Compound	Space group	System	Functional	Volume per atom [Å³/atom]	observed
hexagonal silicon carbide	P63/mmc, No. 194	external pressure of 2 GPa	rev-vdW-DF2	13.7	SiC (R3m) at ambient pressure: volume = 10.33 Å³/atom (diffraction)
InGaAlP3	Cm	+1.5% biaxial strain in the (100) plane	GFN1-xTB (tight binding)	23.5	-